First-principles data

According to PBEsol, NiCo$_{2}$VSi$_{2}$ (space group P2$_{1}$/m) (-0.5% uniaxial strain parallel to [001]) has a cell volume per atom of 11.2 Å3/atom.
According to PBEsol, SnGeO$_{4}$ (space group Cmmm) ((001) biaxial strain, ε = +1%) has a cell volume per atom of 10.9 Å3/atom.
According to PBEsol, ZnAu$_{5}$Pt$_{6}$ (space group P$\bar{6}$m2) ((10$\bar{1}$0) biaxial strain, ε = +0.8%) has a cell volume per atom of 15.8 Å3/atom.
According to PBEsol, ZrC (space group P6$_{3}$/mmc) (initially P63/mmc) has a cell volume per atom of 12.7 Å3/atom. As measured, ZrC (Fm-3m) has a volume of 12.98 Å³/atom (298 K, diffraction).
At the revPBE+D3(BJ) level, TeSe (space group P63mc) (remark: doubtful: it relaxed to a cell whose proportions differ from the given one's by over 8%) shows a cell volume per atom of 40.5 Å3/atom.
According to PET-OMAD-S (machine-learned potential), Sc3Ta3Bi2 (space group Amm2) (at 2 GPa) has a cell volume per atom of 20.0 Å3/atom.
At the LDA level, CuAl$_{2}$ (space group P$\bar{3}$m1) shows a cell volume per atom of 13.9 Å3/atom. As measured, CuAl2 (I4/mcm) has a volume of 14.96 Å³/atom (diffraction).
According to PET-MAD-S 1.6 (machine-learned potential), PbSn$_{2}$In$_{3}$Li$_{2}$ (space group Pmmm) ((001) biaxial strain, ε = -0.75%) has a cell volume per atom of 24.1 Å3/atom.
At the PBEsol level, NbW$_{3}$ (space group P2/m) shows a cell volume per atom of 16.1 Å3/atom.
At the PBE level, RhCo$_{2}$ (space group P$\bar{3}$m1) shows a cell volume per atom of 12.2 Å3/atom.
At the PBEsol level, TiZrHf$_{2}$O$_{8}$ (space group Cmmm) shows a cell volume per atom of 11.9 Å3/atom.
At the PET-OMat-S (machine-learned potential) level, NbO$_{2}$ (space group I4$_{1}$/amd) ((001) biaxial strain, ε = -1.5%) shows a cell volume per atom of 12.1 Å3/atom. Experiment gives unstrained NbO2 (I41/a) a volume of 11.71 Å³/atom (diffraction).